DFT results

| crystal | space group | case | functional | remark | result | lab value |
|---|---|---|---|---|---|---|
| strontium zinc phosphide SrZn2P2 | P-3m1, no. 164 | - | PBEsol on HSE06 bands + spin-orbit coupling | - | one-third of the trace of the electron mobility tensor at 300 K 117.5 cm²/Vs; electron mobility perpendicular to the c axis at 300 K 157.9 cm²/Vs; electron mobility along the c axis at 300 K 36.83 cm²/Vs; hole mobility μh at 300 K (averaged over directions) 174.9 cm²/Vs; hole mobility perpendicular to the c axis at 300 K 210.3 cm²/Vs; μh,c (300 K) 104.0 cm²/Vs | - |
| AlBAs2 | P-4m2, no. 115 | +1.6% uniaxial strain along [001] | PBEsol on HSE06 bands + spin-orbit coupling | - | one-third of the trace of the electron mobility tensor at 300 K 238.2 cm²/Vs; longitudinal electron mobility (parallel to stress, 300 K) 319.1 cm²/Vs; μn (⊥ stress, avg., 300 K) 197.8 cm²/Vs; hole mobility μh at 300 K (averaged over directions) 962.6 cm²/Vs; average hole mobility perpendicular to the stress at 300 K 1025 cm²/Vs | - |
| MgZnSSe | R3m | - | PBEsol on HSE06 bands + spin-orbit coupling | doubtful | one-third of the trace of the electron mobility tensor at 300 K 423.4 cm²/Vs; electron mobility perpendicular to the c axis at 300 K 443.6 cm²/Vs; electron mobility along the c axis at 300 K 383.0 cm²/Vs; electron mobility μn (avg. in strained plane, T = 300 K) 413.3 cm²/Vs; electron mobility μe normal to the strain plane at 300 K 443.6 cm²/Vs; hole mobility μh at 300 K (averaged over directions) 49.01 cm²/Vs | - |
| rubidium niobium sulfide RbNbS2 | P-6m2, no. 187 | - | PBEsol on HSE06 bands + spin-orbit coupling | - | one-third of the trace of the electron mobility tensor at 300 K 94.28 cm²/Vs; electron mobility perpendicular to the c axis at 300 K 140.5 cm²/Vs; electron mobility along the c axis at 300 K 1.869 cm²/Vs; hole mobility μh at 300 K (averaged over directions) 237.0 cm²/Vs; hole mobility perpendicular to the c axis at 300 K 259.2 cm²/Vs; μh,c (300 K) 192.6 cm²/Vs | - |
| trigonal elemental selenium | P3_121, no. 152 | -0.8% biaxial strain in the (11-20) plane | PBEsol on HSE06 bands + spin-orbit coupling | - | one-third of the trace of the electron mobility tensor at 300 K 271.9 cm²/Vs; electron mobility μn (avg. in strained plane, T = 300 K) 317.6 cm²/Vs; electron mobility μe normal to the strain plane at 300 K 180.4 cm²/Vs; hole mobility μh at 300 K (averaged over directions) 54.73 cm²/Vs; mean μp within the strained plane at T = 300 K 70.24 cm²/Vs; out-of-plane hole mobility at 300 K (normal to the strain plane) 23.72 cm²/Vs | Se (trigonal, P3121): hole mobility 0.15 cm²/(V s) (single crystal, 1e+14 carriers per cm³, 298 K, Hall mobility, approximate, thermally activated mobility, not lattice-limited, Hall effect and conductivity); unstrained Se (P3121): electron mobility 2 cm²/(V s) (293 K) |
| magnesium zinc oxide MgZnO2 | R-3m, no. 166 | +5.4% shear strain between [0001] and [11-20] | PBEsol on HSE06 bands + spin-orbit coupling | - | one-third of the trace of the electron mobility tensor at 300 K 190.5 cm²/Vs | - |
| lithium scandium rhodium arsenide LiScRhAs | F-43m, no. 216 | - | PBEsol on HSE06 bands + spin-orbit coupling | - | one-third of the trace of the electron mobility tensor at 300 K 51.22 cm²/Vs; hole mobility μh at 300 K (averaged over directions) 185.9 cm²/Vs | - |
| hafnium germanate | Cmmm, no. 65 | - | PBEsol on HSE06 bands + spin-orbit coupling | - | one-third of the trace of the electron mobility tensor at 300 K 209.9 cm²/Vs | - |
| potassium rhodium telluride KRhTe2 | P-3m1, no. 164 | - | PBEsol on HSE06 bands + spin-orbit coupling | - | one-third of the trace of the electron mobility tensor at 300 K 485.2 cm²/Vs; electron mobility perpendicular to the c axis at 300 K 618.1 cm²/Vs; electron mobility along the c axis at 300 K 219.4 cm²/Vs; hole mobility μh at 300 K (averaged over directions) 150.8 cm²/Vs; hole mobility perpendicular to the c axis at 300 K 215.9 cm²/Vs; μh,c (300 K) 20.75 cm²/Vs | - |
| Al4P2AsSb | Amm2, no. 38 | -1.5% biaxial strain in the (001) plane | PBEsol on HSE06 bands + spin-orbit coupling | - | one-third of the trace of the electron mobility tensor at 300 K 721.7 cm²/Vs; electron mobility μn (avg. in strained plane, T = 300 K) 587.7 cm²/Vs; electron mobility μe normal to the strain plane at 300 K 989.8 cm²/Vs; hole mobility μh at 300 K (averaged over directions) 331.4 cm²/Vs; mean μp within the strained plane at T = 300 K 403.9 cm²/Vs; out-of-plane hole mobility at 300 K (normal to the strain plane) 186.4 cm²/Vs | - |
| MgInGaO4 | R3m | -2% biaxial strain in the (0001) plane | PBEsol on HSE06 bands + spin-orbit coupling | - | one-third of the trace of the electron mobility tensor at 300 K 241.0 cm²/Vs; electron mobility μn (avg. in strained plane, T = 300 K) 263.7 cm²/Vs; electron mobility μe normal to the strain plane at 300 K 195.5 cm²/Vs | - |
| yttrium scandium indium nitride YScIn2N4 | P2/m, no. 10 | - | PBEsol on HSE06 bands + spin-orbit coupling | doubtful | one-third of the trace of the electron mobility tensor at 300 K 610.6 cm²/Vs; electron mobility μn (avg. in strained plane, T = 300 K) 598.9 cm²/Vs; electron mobility μe normal to the strain plane at 300 K 633.8 cm²/Vs; hole mobility μh at 300 K (averaged over directions) 85.55 cm²/Vs; mean μp within the strained plane at T = 300 K 82.36 cm²/Vs; out-of-plane hole mobility at 300 K (normal to the strain plane) 91.91 cm²/Vs | - |
| cubic dicalcium stannide | - | - | PBEsol on HSE06 bands + spin-orbit coupling | - | one-third of the trace of the electron mobility tensor at 300 K 136.7 cm²/Vs; longitudinal electron mobility (parallel to stress, 300 K) 136.7 cm²/Vs; μn (⊥ stress, avg., 300 K) 136.7 cm²/Vs; hole mobility μh at 300 K (averaged over directions) 12.03 cm²/Vs; μp (∥ stress, 300 K) 12.03 cm²/Vs; average hole mobility perpendicular to the stress at 300 K 12.03 cm²/Vs | - |
| boron nitride | F-43m, no. 216 | +1.6% biaxial strain in the (110) plane | PBEsol on HSE06 bands + spin-orbit coupling | - | one-third of the trace of the electron mobility tensor at 300 K 975.8 cm²/Vs; electron mobility μn (avg. in strained plane, T = 300 K) 992.8 cm²/Vs; electron mobility μe normal to the strain plane at 300 K 941.9 cm²/Vs; hole mobility μh at 300 K (averaged over directions) 397.5 cm²/Vs; mean μp within the strained plane at T = 300 K 265.4 cm²/Vs; out-of-plane hole mobility at 300 K (normal to the strain plane) 661.5 cm²/Vs | BN (cubic, F-43m): hole mobility 500 cm²/(V s) (300 K, p-type, acceptor concentration 5e18 cm-3); unstrained BN (cubic, F-43m): electron mobility 200 cm²/(V s) (300 K) |
| Ca2SSe | R-3m, no. 166 | -1.5% uniaxial strain along [0001] | PBEsol on HSE06 bands + spin-orbit coupling | - | one-third of the trace of the electron mobility tensor at 300 K 72.63 cm²/Vs; longitudinal electron mobility (parallel to stress, 300 K) 72.58 cm²/Vs; μn (⊥ stress, avg., 300 K) 72.66 cm²/Vs; hole mobility μh at 300 K (averaged over directions) 34.81 cm²/Vs; μp (∥ stress, 300 K) 30.37 cm²/Vs; average hole mobility perpendicular to the stress at 300 K 37.03 cm²/Vs | - |
| α-Zr2N2S | - | -0.8% uniaxial strain along [0001] | PBEsol on HSE06 bands + spin-orbit coupling | - | one-third of the trace of the electron mobility tensor at 300 K 200.7 cm²/Vs; longitudinal electron mobility (parallel to stress, 300 K) 124.1 cm²/Vs; μn (⊥ stress, avg., 300 K) 239.0 cm²/Vs; hole mobility μh at 300 K (averaged over directions) 199.9 cm²/Vs; μp (∥ stress, 300 K) 227.3 cm²/Vs; average hole mobility perpendicular to the stress at 300 K 186.2 cm²/Vs | - |
| CdI2-type silicon(IV) sulfide | P-3m1, no. 164 | +3.6% shear strain between [11-20] and [0001] | PBEsol on HSE06 bands + spin-orbit coupling | - | one-third of the trace of the electron mobility tensor at 300 K 110.5 cm²/Vs; hole mobility μh at 300 K (averaged over directions) 47.61 cm²/Vs | - |
| YSc2InN4 | Pmmm | +0.75% biaxial strain in the (010) plane | PBEsol on HSE06 bands + spin-orbit coupling | - | one-third of the trace of the electron mobility tensor at 300 K 163.7 cm²/Vs; electron mobility μn (avg. in strained plane, T = 300 K) 221.8 cm²/Vs; electron mobility μe normal to the strain plane at 300 K 47.58 cm²/Vs | - |
| barium cadmium phosphide BaCd2P2 | P-3m1, no. 164 | - | PBEsol on HSE06 bands + spin-orbit coupling | - | one-third of the trace of the electron mobility tensor at 300 K 450.8 cm²/Vs; electron mobility perpendicular to the c axis at 300 K 562.1 cm²/Vs; electron mobility along the c axis at 300 K 228.1 cm²/Vs; hole mobility μh at 300 K (averaged over directions) 126.5 cm²/Vs; hole mobility perpendicular to the c axis at 300 K 150.4 cm²/Vs; μh,c (300 K) 78.67 cm²/Vs | - |
| rock-salt aluminium nitride | - | -1% biaxial strain in the (111) plane | PBEsol on HSE06 bands + spin-orbit coupling | - | one-third of the trace of the electron mobility tensor at 300 K 669.0 cm²/Vs; electron mobility μn (avg. in strained plane, T = 300 K) 562.5 cm²/Vs; electron mobility μe normal to the strain plane at 300 K 882.0 cm²/Vs; hole mobility μh at 300 K (averaged over directions) 103.8 cm²/Vs; mean μp within the strained plane at T = 300 K 135.9 cm²/Vs; out-of-plane hole mobility at 300 K (normal to the strain plane) 39.55 cm²/Vs | unstrained AlN (P63mc): electron mobility 426 cm²/(V s); unstrained AlN (wurtzite, P63mc): hole mobility 14 cm²/(V s) (300 K, intrinsic) |
| beryllium zinc telluride BeZnTe2 | R3m, no. 160 | +2.4% biaxial strain in the (0001) plane | PBEsol on HSE06 bands + spin-orbit coupling | - | one-third of the trace of the electron mobility tensor at 300 K 236.4 cm²/Vs; electron mobility μn (avg. in strained plane, T = 300 K) 271.7 cm²/Vs; electron mobility μe normal to the strain plane at 300 K 165.9 cm²/Vs; hole mobility μh at 300 K (averaged over directions) 151.1 cm²/Vs; mean μp within the strained plane at T = 300 K 129.1 cm²/Vs; out-of-plane hole mobility at 300 K (normal to the strain plane) 195.2 cm²/Vs | - |
| TiSiC2 | P-4m2, no. 115 | - | PBEsol on HSE06 bands + spin-orbit coupling | doubtful: the differences between the cells may be largely numerical noise or rounding | one-third of the trace of the electron mobility tensor at 300 K 962.1 cm²/Vs; electron mobility perpendicular to the c axis at 300 K 617.5 cm²/Vs; electron mobility along the c axis at 300 K 1651 cm²/Vs | - |
| AlB2N3 | Cm, no. 8 | +1% biaxial strain in the (001) plane | PBEsol on HSE06 bands + spin-orbit coupling | - | one-third of the trace of the electron mobility tensor at 300 K 96.69 cm²/Vs; electron mobility μn (avg. in strained plane, T = 300 K) 104.3 cm²/Vs; electron mobility μe normal to the strain plane at 300 K 81.38 cm²/Vs | - |
| Al2BPAs2 | P3m1, no. 156 | -1% biaxial strain in the (0001) plane | PBEsol on HSE06 bands + spin-orbit coupling | - | one-third of the trace of the electron mobility tensor at 300 K 713.5 cm²/Vs; electron mobility μn (avg. in strained plane, T = 300 K) 967.2 cm²/Vs; electron mobility μe normal to the strain plane at 300 K 206.1 cm²/Vs; hole mobility μh at 300 K (averaged over directions) 438.1 cm²/Vs; mean μp within the strained plane at T = 300 K 577.8 cm²/Vs; out-of-plane hole mobility at 300 K (normal to the strain plane) 158.7 cm²/Vs | - |
| magnesium zinc oxide MgZn2O3 | I-4m2, no. 119 | -1% biaxial strain in the (001) plane | PBEsol on HSE06 bands + spin-orbit coupling | - | one-third of the trace of the electron mobility tensor at 300 K 240.5 cm²/Vs; electron mobility μn (avg. in strained plane, T = 300 K) 239.9 cm²/Vs; electron mobility μe normal to the strain plane at 300 K 241.7 cm²/Vs | - |
| GaAl2N3 | P-3m1 | - | PBEsol on HSE06 bands + spin-orbit coupling | - | one-third of the trace of the electron mobility tensor at 300 K 527.3 cm²/Vs; electron mobility perpendicular to the c axis at 300 K 512.5 cm²/Vs; electron mobility along the c axis at 300 K 556.9 cm²/Vs; longitudinal electron mobility (parallel to stress, 300 K) 512.5 cm²/Vs; μn (⊥ stress, avg., 300 K) 534.7 cm²/Vs; hole mobility μh at 300 K (averaged over directions) 32.52 cm²/Vs | - |
| GaAlN2 | R3m | at 2 GPa | PBEsol on HSE06 bands + spin-orbit coupling | - | one-third of the trace of the electron mobility tensor at 300 K 1383 cm²/Vs; electron mobility perpendicular to the c axis at 300 K 1370 cm²/Vs; electron mobility along the c axis at 300 K 1409 cm²/Vs; hole mobility μh at 300 K (averaged over directions) 66.17 cm²/Vs; hole mobility perpendicular to the c axis at 300 K 90.69 cm²/Vs; μh,c (300 K) 17.14 cm²/Vs | Al0.5Ga0.5N (alloy, P63mc): electron mobility 33.6 cm²/(V s) (film, doped, 1.4e+18 carriers per cm³, 295 K, Hall mobility, van der Pauw Hall effect), electron mobility 74 cm²/(V s) (film, 4.4e+18 carriers per cm³, n-type, Si-In co-doped); Al0.5Ga0.5N (alloy, wurtzite, P63mc): hole mobility 2.7 cm²/(V s) (film, 2.2e+17 carriers per cm³, p-type, Mg-doped, on AlN/sapphire template) |
| CaBeAsH | P3m1, no. 156 | - | PBEsol on HSE06 bands + spin-orbit coupling | - | one-third of the trace of the electron mobility tensor at 300 K 77.93 cm²/Vs; electron mobility perpendicular to the c axis at 300 K 93.37 cm²/Vs; electron mobility along the c axis at 300 K 47.04 cm²/Vs; μh,c (300 K) 111.9 cm²/Vs | - |
| In2STe2 | Imm2, no. 44 | - | PBEsol on HSE06 bands + spin-orbit coupling | - | one-third of the trace of the electron mobility tensor at 300 K 405.9 cm²/Vs | - |
| AlSiP | R3m | - | PBEsol on HSE06 bands + spin-orbit coupling | - | one-third of the trace of the electron mobility tensor at 300 K 282.1 cm²/Vs; electron mobility perpendicular to the c axis at 300 K 351.0 cm²/Vs; electron mobility μn (avg. in strained plane, T = 300 K) 247.7 cm²/Vs; electron mobility μe normal to the strain plane at 300 K 351.0 cm²/Vs; hole mobility μh at 300 K (averaged over directions) 195.0 cm²/Vs; hole mobility perpendicular to the c axis at 300 K 253.3 cm²/Vs | - |
| BeCdO2 | I-42d | +1% uniaxial strain along [100] | PBEsol on HSE06 bands + spin-orbit coupling | - | one-third of the trace of the electron mobility tensor at 300 K 113.3 cm²/Vs; longitudinal electron mobility (parallel to stress, 300 K) 125.2 cm²/Vs; μn (⊥ stress, avg., 300 K) 107.4 cm²/Vs | - |
| potassium hafnium nitride KHf2N3 | P-3m1, no. 164 | - | PBEsol on HSE06 bands + spin-orbit coupling | - | one-third of the trace of the electron mobility tensor at 300 K 85.19 cm²/Vs; electron mobility perpendicular to the c axis at 300 K 88.10 cm²/Vs; electron mobility along the c axis at 300 K 79.36 cm²/Vs; hole mobility μh at 300 K (averaged over directions) 72.20 cm²/Vs; hole mobility perpendicular to the c axis at 300 K 106.9 cm²/Vs; μh,c (300 K) 2.886 cm²/Vs | - |